{"formula": "NpHg2Cd2", "sg": "C2/m", "xc": "r²SCAN", "magnetic moment [μB per atom]": 0.00}
{"formula": "Ba2H3I", "sg": "P-3m1", "xc": "r²SCAN", "atomic volume [Å³/atom]": 23.8}
{"formula": "Na2ZrTeO6", "sg": "P21/c", "xc": "r²SCAN", "magnetic moment [μB per atom]": 0.00}
{"formula": "Rh/Ni1/Co3/Ir2/Cu1 multilayer under −1.5% strain", "xc": "GGA-PBEsol", "strain energy of the magnetic and capping layers [J/m^2]": 1.90}
{"formula": "Be3HCO3(OH)", "sg": "P1", "xc": "r²SCAN", "calculated bandgap [eV]": 5.86}
{"formula": "Ca2La3H13", "sg": "C2/m", "xc": "r²SCAN", "density [g cm⁻³]": 4.06, "energy of cohesion [eV atom⁻¹]": 3.26}
{"formula": "rock-salt CaO", "xc": "r²SCAN", "ε_elec from r2SCAN": 3.52, "measured": "electronic permittivity = 3.27"}
{"formula": "Ba2Y2Pd3Au", "sg": "Pmm2", "xc": "r²SCAN", "magnetic moment [μB per atom]": 0.00}
{"formula": "Cu2HfCl6", "sg": "P-3", "xc": "HSE", "calculated bandgap [eV]": 3.48}
{"formula": "surface layer of Cu3Rh on the (111) face of rhodium", "xc": "VASP (RPBE)", "d-band center ε_d [eV]": -1.95, "energy change of the most favourable swap with the second atomic layer [eV]": 0.25, "η_ORR [V]": 1.36, "overpotential for H₂ evolution [V]": 0.21}
{"formula": "Cu-terminated Cu/Rh bilayer supported on Ru(0001) at T = 0 °C", "xc": "Our DFT code (PBE)", "d-band center ε_d [eV]": -2.10, "energy change of the most favourable swap with the second atomic layer [eV]": 0.80, "ν_M–CO (atop) [cm⁻¹]": 419, "θ_CO [ML]": 0.50}
{"formula": "Cu2HfI6", "sg": "C2", "xc": "HSE", "calculated direct gap E_g^dir [eV]": 2.21}